fluorite-type SnO2 in Fm-3m by PBEsol => atomic volume 11 Å³ per atom; vs experiment: SnO2 (P42/mnm): volume 11.92 Å³/atom (diffraction)
WV2S5Te in Cm by rVV10 => atomic volume 20 Å³ per atom